Computed values

GFN1-xTB (tight binding) predicts that MoW2S3Se3 (space group Cm) ((001)-plane biaxial strain: +1.6%) has a volume of 18.5 Å³ per atom.
DFT-r2SCAN predicts that HfGeSi2O8 (space group P3m1) has a volume of 20.5 Å³ per atom.
MACE-MPA-0+D3(BJ) (machine-learned potential) gives GaLaO3 (space group Imma) (-0.75% axial strain in the [001] direction) a volume of 11.9 Å³ per atom. In the lab, unstrained GaLaO3 (Pnma) shows a volume of 11.78 Å³/atom (diffraction).
DFT-PBEsol gives LiIO3 (space group P6_3) (+1% axial strain in the [0001] direction) a volume of 12.9 Å³ per atom. In the lab, unstrained LiIO3 (P63) shows a volume of 13.44 Å³/atom (diffraction).
DFT-PBEsol predicts that ordered Ta0.5Nb0.5N (space group P3m1) (-2% axial strain in the [11-20] direction) has a volume of 10.3 Å³ per atom.
DFT (LDA) predicts that SnVS4 (space group P3m1) (NM calculation) has a volume of 18.9 Å³ per atom.
DFT-PBE predicts that SiNb2N3 (space group P-3m1) ((0001)-plane biaxial strain: -1.2%) has a volume of 9.6 Å³ per atom.
rev-vdW-DF2 predicts that In3GaTe2Se2 (space group P3m1) (+1.6% biaxial strain in the (0001) plane) has a volume of 32.5 Å³ per atom.
PBE+D3 predicts that Cu has a volume of 11.3 Å³ per atom. In the lab, Cu (Fm-3m) shows a volume of 11.81 Å³/atom (diffraction).
PET-OMAD-S (machine-learned potential) predicts that NiCo2Si6 (space group P-3m1) ((0001)-plane biaxial strain: -0.5%) has a volume of 12.5 Å³ per atom.
DFT-PBEsol predicts that 21R-SiC (+3% axial strain in the [1-100] direction) has a volume of 10.6 Å³ per atom. As measured, unstrained SiC (P3m1) has a volume of 10.35 Å³/atom (diffraction).
PET-OMAD-S (machine-learned potential) predicts that AlInBN3 (space group P3m1) has a volume of 10.5 Å³ per atom.
DFT (LDA) predicts that CuNi (space group Pm-3m) has a volume of 10.4 Å³ per atom.
PBE+D3(BJ) predicts that ordered WS0.5Se1.5 (space group P-3m1) (under 0.5 GPa) has a volume of 19.0 Å³ per atom.
DFT-PBEsol predicts that Al2GeSiO7 (space group Cm) has a volume of 10.5 Å³ per atom.
DFT-PBE predicts that Co2NiCu3 (space group P-3m1) has a volume of 11.4 Å³ per atom.
DFT-PBE predicts that AlAs ((111)-plane biaxial strain: +1%) has a volume of 23.9 Å³ per atom. Experimentally, unstrained AlAs (F-43m) has a volume of 22.67 Å³/atom (diffraction).
SevenNet-0 (machine-learned potential) gives Fe4ZrLaSi4 (space group C2/m) a volume of 14.9 Å³ per atom.
DFT-PBEsol gives MnPdSb (space group I-4m2) (remark: not the ground state) a volume of 19.3 Å³ per atom. Experiment gives MnPdSb (F-43m) a volume of 20.16 Å³/atom (diffraction).
DFT (LDA) gives MoAsF (space group R3m) (+1.5% uniaxial strain along [1-100]) a volume of 15.4 Å³ per atom.
DFT-PBE gives NbSrO3 (space group Pm-3m) (under 10 GPa) a volume of 12.9 Å³ per atom. Experimentally, NbSrO3 (Pnma) at ambient pressure has a volume of 13.07 Å³/atom (diffraction).
PET-MAD-S 1.6 (machine-learned potential) gives Sn4Pt (space group Ccce) a volume of 24.0 Å³ per atom. As measured, it has a volume of 23.39 Å³/atom (diffraction).
PBE+D3 gives AlSbO4 (space group P3_121) ((0001)-plane biaxial strain: +3%) a volume of 15.4 Å³ per atom.
Stillinger-Weber (force field) predicts that Cd6SeSTe4 (space group P3) has a volume of 31.2 Å³ per atom.